Calculated properties

ordered Ga₀.₅Al₀.₅P (space group P3m1) by DFT-PBE → me* 0.36 m0
CrPCl, sheet, +2% uniaxial strain in its plane, at right angles to a shortest lattice vector by HSEsol → maximum site-projected spin moment 2.872 μ_B
La₃FeAl₂O₉ (space group Cmmm), biaxially strained by +4.5% in the (001) plane, cell otherwise fixed by DFT-PBEsol (remark: doubtful) → strain energy 44.07 meV/atom
In₂Ga₂SbBi₃ (space group Pm) by DFT-PBEsol → lattice parameter along the a axis 4.750 Å, b 4.784 Å, lattice parameter c 9.506 Å, theoretical density 8.592 g/cm³, average nearest-neighbor distance 2.960 Å, lattice parameter β (conventional cell) 90.14 °
InAl₅P₂As₄ (space group Pmm2), under biaxial strain of -1.2% in the (010) plane by GFN1-xTB (tight binding) → strain energy 2.241 meV/atom, ⟨σ∥⟩ (tension positive) -1.346 GPa
RbCuMnS₂ (space group I4̄m2), under biaxial strain of -1.5% in the (001) plane by DFT-PBEsol → maximum site-projected spin moment 3.985 μ_B
Hf3TiAl2C2 (space group P3m1), -1.5% biaxial strain in the (10-10) plane by DFT-r2SCAN (remark: doubtful) → strain energy 7.808 meV/atom
ZnGeAs2 (space group P-4m2) by DFT-PBE → relative total energy (I4̄2d phase taken as zero) 24.52 meV/atom
Nb₂Mo₃ (space group C2/m) by MACE-MPA-0 (machine-learned potential) → cell volume per atom 16.6 Å^3/atom
ZrVN₂ (space group P4/mmm) by DFT-HSE06 → theoretical E_gap 0.00 eV
Cr₂TiS₄ (space group C2/m), -2% [001] uniaxial strain by SevenNet-0 (machine-learned potential) → cell volume per atom 16.9 Å^3/atom
Ca₅ZnO₆ (space group P6̄m2), under biaxial strain of -1.5% in the (0001) plane by PBE+D3 → me* 0.49 m0
ordered Mg₀.₇₅Cd₀.₂₅F₂ (space group Cmmm), +4.5% [100] uniaxial strain, lateral dimensions fixed by DFT-PBEsol → average nearest-neighbor distance 2.046 Å, minimum first-shell coordination distance d_min of Mg 2.032 Å, largest Mg–ligand distance in the first coordination shell 2.069 Å
Ti₂CdPb (space group P4/mmm) by DFT-PBE → cell volume per atom 19.7 Å^3/atom
MnBi₂Te₄, 2D sheet, in-plane strain: +1%, biaxial by DFT-PBEsol → maximum site-projected spin moment 4.362 μ_B
Ru₃RhAl₄ (space group Im3̄m) by LDA (VWN) (remark: doubtful) → density of states within about 0.4 eV of the Fermi energy 0.642 states/eV per atom
MoSSe, 2D sheet by DFT-PBEsol → frequency of the lowest Γ-point optical mode (negative values denote imaginary frequencies) 130.3 1/cm
Cu₂CoSnSe₄ (copper cobalt tin selenide) (space group C2), biaxially strained by +3% in the (001) plane, cell otherwise fixed by DFT-PBE → net magnetization 0.00 μ_B/atom
Ni₃Cu₃Sn₂ (space group Pmm2) by DFT (LDA) → cell volume per atom 12.6 Å^3/atom
TaWC₂ (space group P4/mmm) by DFT-PBE → cell volume per atom 10.9 Å^3/atom
InGaNSb (space group Pmm2) by DFT-PBEsol → bulk modulus B0 72 GPa
zinc metagermanate ilmenite by HSE06@PBE → theoretical Eg (direct) 4.481 eV
ScAlO3 (space group R3c) by DFT-PBEsol → heat of formation -3.36 eV atom⁻¹
TiNbNi4Al2 (space group P4/mmm) by revTPSS (remark: doubtful: it includes the strain energy of another functional's geometry) → heat of formation -0.52 eV atom⁻¹
Cs₄Ge₃S₃ (space group Fmm2) by PET-OMat-S (machine-learned potential) (remark: without LO-TO splitting) → top zone-centre optical mode 352 1/cm
wurtzite InN (space group P63mc) by DFT-HSE06 → theoretical E_gap 0.73 eV; vs experiment: band gap 0.7 eV (photoluminescence)
La₂ScAlO₆ (space group P4/mmm) by AM05 → orientationally averaged effective hole mass (harmonic average) 0.750 m0
Au₃Ag₄In₅ (space group P3m1), under biaxial strain of +1% in the (0001) plane by DFT (LDA) → density of states within about 0.4 eV of the Fermi energy 0.351 states/eV per atom
LaTaO₄ (lanthanum tantalate) (space group P2/c) by DFT-r2SCAN → bulk modulus B0 147 GPa
nickeline (nickel arsenide) (space group P6₃/mmc), pressurized to 5 GPa by DFT-PBE → density of states within about 0.2 eV of the Fermi energy 0.563 states/eV per atom, mean Fermi velocity ⟨vF⟩ 5.456 10⁵ m/s, ħω_p (directional average) 6.535 eV, basal-plane Drude plasma energy ħω_p 6.494 eV, Drude ħω_p (c-axis component) 6.618 eV, directionally averaged resistivity–mean free path product 8.264 10⁻¹⁶ Ω m²
Ca₃BAsO₃ (space group P6₃/mmc) by r2SCAN+D3(BJ)-ATM → orientationally averaged effective hole mass (harmonic average) 0.814 m0
ordered ZnSe₀.₂₅S₀.₇₅ (space group P4̄3m) by Stillinger-Weber (force field) → cell volume per atom 20.8 Å^3/atom